{"formula": "Se3Te3TiZr2", "sg": "Cm", "xc": "HSE06+D3(BJ)", "remark": "doubtful: it includes the strain energy of another functional's geometry", "energy of formation [eV per atom]": -1.2}
{"formula": "C14 TaCo2", "sg": "P63/mmc", "xc": "MACE-MPA-0 (machine-learned potential)", "energy of formation [eV per atom]": -0.2}
{"formula": "Ir4Ru5", "sg": "I4/mmm", "xc": "r2SCAN+SOC", "remark": "doubtful: it includes the strain energy of another functional's geometry", "energy of formation [eV per atom]": 0.0}
{"formula": "Fe2Pd8Pt", "sg": "C2/m", "xc": "MACE-MPA-0 (machine-learned potential)", "energy of formation [eV per atom]": -0.1}
{"formula": "delta-Al3Ni2", "sg": "P-3m1", "observed": "formation enthalpy = -67.5 kcal/mol (298 K)", "xc": "DFT (r2SCAN)", "energy of formation [eV per atom]": -0.6}
{"formula": "HfNi", "sg": "P31m", "observed": "HfNi (Cmcm): formation enthalpy = -96.6 kJ/mol (298 K, direct synthesis calorimetry)", "xc": "DFT-PBEsol", "energy of formation [eV per atom]": -0.4}
{"formula": "S8Se2Ta2W3", "sg": "Cm", "xc": "BEEF-vdW", "remark": "doubtful: it includes the strain energy of another functional's geometry", "energy of formation [eV per atom]": -0.9}
{"formula": "Br2Cl4CsNbRb", "sg": "I-4m2", "xc": "DFT-PBEsol", "energy of formation [eV per atom]": -1.6}
{"formula": "Ba3LaO9Y3", "sg": "R3", "xc": "SevenNet-l3i5 (machine-learned potential)", "energy of formation [eV per atom]": -3.1}
{"formula": "AsLa2Pd2Si", "sg": "P-6m2", "xc": "hybrid DFT (HSE06)", "remark": "doubtful: it includes the strain energy of another functional's geometry", "energy of formation [eV per atom]": -1.3}
{"formula": "CaB4", "sg": "Pnma", "xc": "DFT (r2SCAN)", "energy of formation [eV per atom]": -0.4}
{"formula": "In3Ir2Mg3Rh", "sg": "P-62m", "xc": "DFT-PBEsol", "energy of formation [eV per atom]": -0.3}
{"formula": "AlAsGa2Se3", "sg": "Cm", "xc": "r2SCAN+D3(BJ)-ATM", "energy of formation [eV per atom]": -0.7}
{"formula": "Ge2ZrF8", "sg": "C2/m", "xc": "hybrid DFT (HSE06)", "remark": "doubtful: it includes the strain energy of another functional's geometry", "energy of formation [eV per atom]": -2.9}
{"formula": "MnNi2O4", "sg": "Fd-3m", "xc": "DFT-PBEsol", "remark": "doubtful: two programs disagree under PBEsol", "energy of formation [eV per atom]": -1.1}
{"formula": "CuRhTi6", "sg": "I4/mmm", "xc": "DFT (r2SCAN)", "energy of formation [eV per atom]": -0.3}
{"formula": "tribarium tungstate", "sg": "C2/m", "xc": "DFT-PBEsol", "energy of formation [eV per atom]": -2.8}
{"formula": "WMo3P6Sb2", "sg": "Cm", "xc": "PET-OMAD-S (machine-learned potential)", "energy of formation [eV per atom]": -0.4}
{"formula": "CSbTi2", "sg": "P63/mmc", "xc": "DFT-PBEsol", "energy of formation [eV per atom]": -0.8}
{"formula": "CSn7", "sg": "P-43m", "xc": "MACE-MPA-0 (machine-learned potential)", "energy of formation [eV per atom]": 0.3}
{"formula": "C4Nb2TiW", "sg": "R3m", "xc": "hybrid DFT (HSE06)", "remark": "doubtful: it includes the strain energy of another functional's geometry", "energy of formation [eV per atom]": -0.6}
{"formula": "TiV3Pd8", "sg": "C2/m", "xc": "SevenNet-0 (machine-learned potential)", "energy of formation [eV per atom]": -0.4}
{"formula": "Ge2NbRu3", "sg": "P4/mmm", "xc": "DFT (r2SCAN)", "energy of formation [eV per atom]": -0.3}
{"formula": "BeCd4Te6Zn", "sg": "Cm", "xc": "hybrid DFT (HSE06)", "energy of formation [eV per atom]": -0.6}
{"formula": "In2S3Si", "sg": "P-1", "case": "two-dimensional structure, 1-layer", "xc": "rVV10", "energy of formation [eV per atom]": -0.5}
{"formula": "AgAu2Pd3Sn6", "sg": "C2/m", "xc": "hybrid DFT (HSE06)", "remark": "doubtful: it includes the strain energy of another functional's geometry", "energy of formation [eV per atom]": -0.4}
{"formula": "La3PSe2", "sg": "Immm", "xc": "r2SCAN+SOC", "energy of formation [eV per atom]": -2.2}
{"formula": "PbO2", "sg": "Pnma", "observed": "PbO2 (tetragonal, P42/mnm): formation enthalpy = -276.6 kJ/mol (293 K)", "xc": "DFT-PBEsol", "energy of formation [eV per atom]": -0.8}
{"formula": "AgTiZr", "sg": "I4mm", "xc": "hybrid DFT (HSE06)", "remark": "doubtful: it includes the strain energy of another functional's geometry", "energy of formation [eV per atom]": -0.1}
{"formula": "HgMg6Se6Te2Zn", "sg": "Cm", "xc": "PET-OMAD-S (machine-learned potential)", "energy of formation [eV per atom]": -0.9}
{"formula": "InGaS3", "sg": "P61", "xc": "r2SCAN+D3(BJ)", "energy of formation [eV per atom]": -0.9}
{"formula": "O12TaY6", "sg": "R-3", "xc": "vdW-DF-C09", "remark": "doubtful: it includes the strain energy of another functional's geometry", "energy of formation [eV per atom]": -3.8}